{"compound": "Co2Ni3Pt5Cu6", "space_group": "P1", "system": "P1 order with 62% unlike pairs", "method": "DFT (r2SCAN)", "formation enthalpy [eV/atom]": 0.0}
{"compound": "WMg6O8", "space_group": "Fm-3m", "method": "DFT (PBEsol)", "formation enthalpy [eV/atom]": -2.5}
{"compound": "Al3Ti9CN2", "space_group": "P-3m1", "method": "DFT (r2SCAN)", "formation enthalpy [eV/atom]": -0.9}
{"compound": "TlLu3C", "space_group": "Pm-3m", "method": "DFT (r2SCAN)", "formation enthalpy [eV/atom]": -0.7}
{"compound": "Ag2PtTi", "space_group": "P2_1/m", "method": "PET-OMat-S (machine-learned potential)", "formation enthalpy [eV/atom]": -0.3}
{"compound": "NiMo2Ti", "space_group": "R-3m", "method": "PET-OMat-S (machine-learned potential)", "formation enthalpy [eV/atom]": 0.2}
{"compound": "Mn2UGe2", "space_group": "I4/mmm", "method": "PET-OMat-S (machine-learned potential)", "formation enthalpy [eV/atom]": -0.2}
{"compound": "Ir4Co5Ni", "space_group": "P-6m2", "method": "DFT (r2SCAN)", "remark": "doubtful: it includes the strain energy of another functional's geometry", "formation enthalpy [eV/atom]": 0.1}
{"compound": "PtHf2Si2", "space_group": "C2/m", "method": "DFT (PBEsol)", "formation enthalpy [eV/atom]": -1.0}
{"compound": "NaLaIn2Cl6", "space_group": "R3", "method": "DFT (PBEsol)", "formation enthalpy [eV/atom]": -1.6}
{"compound": "GaNbO4", "space_group": "P1", "system": "P1 order with 62% unlike pairs", "method": "MACE-MPA-0 (machine-learned potential)", "formation enthalpy [eV/atom]": -2.4}
{"compound": "Al5PdY", "space_group": "P4/mmm", "method": "DFT (PBEsol)", "formation enthalpy [eV/atom]": -0.5}
{"compound": "2H-TaS2", "space_group": "P63/mmc", "method": "r2SCAN+D3(BJ)", "formation enthalpy [eV/atom]": -1.3, "expt.": "formation enthalpy -354 kJ/mol (powder, Kubaschewski's thermochemical tables)"}
{"compound": "CsCoC4O4", "space_group": "I-4", "method": "hybrid DFT (HSE06)", "formation enthalpy [eV/atom]": -0.8}
{"compound": "Mo6NiTa2", "space_group": "C2/m", "method": "hybrid DFT (HSE06)", "formation enthalpy [eV/atom]": 0.1}
{"compound": "CAl4F6O", "space_group": "R3m", "method": "rVV10", "formation enthalpy [eV/atom]": -2.1}
{"compound": "Co7LuCa2P3", "space_group": "I-4m2", "method": "hybrid DFT (HSE06)", "remark": "doubtful: the cell isn't fully relaxed", "formation enthalpy [eV/atom]": -0.6}
{"compound": "ordered MoS0.5Se0.5Te", "space_group": "P3m1", "method": "BEEF-vdW", "formation enthalpy [eV/atom]": -0.5}
{"compound": "Al2Ag3Sr", "space_group": "P6/mmm", "method": "SevenNet-0 (machine-learned potential)", "formation enthalpy [eV/atom]": -0.3}
{"compound": "SnNb", "space_group": "I4/mmm", "method": "rVV10", "formation enthalpy [eV/atom]": 0.0}
{"compound": "Co3Ni3Pd2", "space_group": "Pmmm", "method": "PET-OMat-S (machine-learned potential)", "formation enthalpy [eV/atom]": 0.0}
{"compound": "Ba5As2OSe", "space_group": "P4/mmm", "method": "revTPSS", "remark": "doubtful: it includes the strain energy of another functional's geometry", "formation enthalpy [eV/atom]": -1.7}
{"compound": "Bi2CuAgO4", "space_group": "P-6m2", "method": "hybrid DFT (HSE06)", "formation enthalpy [eV/atom]": -0.8}
{"compound": "Ni2RuCdC", "space_group": "P4/mmm", "method": "DFT (r2SCAN)", "formation enthalpy [eV/atom]": 0.0}
{"compound": "ordered GeS0.25Se0.5Te0.25", "space_group": "I-4m2", "method": "DFT (r2SCAN)", "formation enthalpy [eV/atom]": -0.1}
{"compound": "K2MgSiSe4", "space_group": "I-42m", "method": "DFT (PBEsol)", "formation enthalpy [eV/atom]": -0.9}
{"compound": "InFe7N2", "space_group": "P4/mmm", "method": "PET-OMat-S (machine-learned potential)", "formation enthalpy [eV/atom]": -0.1}
{"compound": "NiCu5V2", "space_group": "P-4m2", "method": "DFT (PBEsol)", "formation enthalpy [eV/atom]": 0.1}
{"compound": "Ni2RuAgC", "space_group": "P4/mmm", "method": "DFT (r2SCAN)", "formation enthalpy [eV/atom]": 0.3}
{"compound": "Al4CuNi", "space_group": "C2/m", "method": "hybrid DFT (HSE06)", "formation enthalpy [eV/atom]": -0.2}
{"compound": "AsAl2CNO", "space_group": "R-3m", "method": "DFT (r2SCAN)", "formation enthalpy [eV/atom]": -0.7}
{"compound": "Cu4Ag3", "space_group": "I4/mmm", "method": "PET-OMat-S (machine-learned potential)", "formation enthalpy [eV/atom]": 0.0}